Calculated properties

1. diniobium carbide (P-3m1, no. 164): CHGNet 0.3.0 (machine-learned potential) atomic volume 14 Å3/atom
2. MgSnO2 (P4mm, no. 99), under an applied pressure of 6 GPa: MACE-MPA-0+D3(BJ) (machine-learned potential) atomic volume 15 Å3/atom
3. Ba3SrSn4O12 (Pmm2): rigid-ion Morse (force field) (remark: doubtful) atomic volume 14 Å3/atom
4. InBiS2 (P-6m2, no. 187), under an applied pressure of 1.5 GPa: AM05 atomic volume 27 Å3/atom
5. LiFeF4 (I41/amd, no. 141): MACE-MPA-0 (machine-learned potential) (remark: not the ground state) atomic volume 12 Å3/atom
6. Cr2O3 (R-3c), at 7.5 GPa: rigid-ion Morse (force field) atomic volume 10 Å3/atom [experiment: Cr2O3 (R-3c) at ambient pressure: volume 9.65 Å³/atom (diffraction)]
7. RbLuSeTe (Pmm2, no. 25): PET-OMat-S (machine-learned potential) atomic volume 45 Å3/atom
8. ordered Si0.5Sn0.5 (P63/mmc, no. 194): PBE atomic volume 28 Å3/atom
9. α-Ti (P63/mmc): RPBE atomic volume 18 Å3/atom [experiment: volume 17.66 Å³/atom (diffraction)]
10. Hf4CAs4 (I4/mmm): PET-OMat-S (machine-learned potential) atomic volume 26 Å3/atom
11. Bi2Sb2S3Te3 (Cm, no. 8): MACE-MPA-0+D3(BJ) (machine-learned potential) atomic volume 29 Å3/atom
12. B2 MgAu, under an applied pressure of 5 GPa: r²SCAN+D3(BJ) atomic volume 16 Å3/atom [experiment: MgAu (Pm-3m) at ambient pressure: volume 17.31 Å³/atom (diffraction)]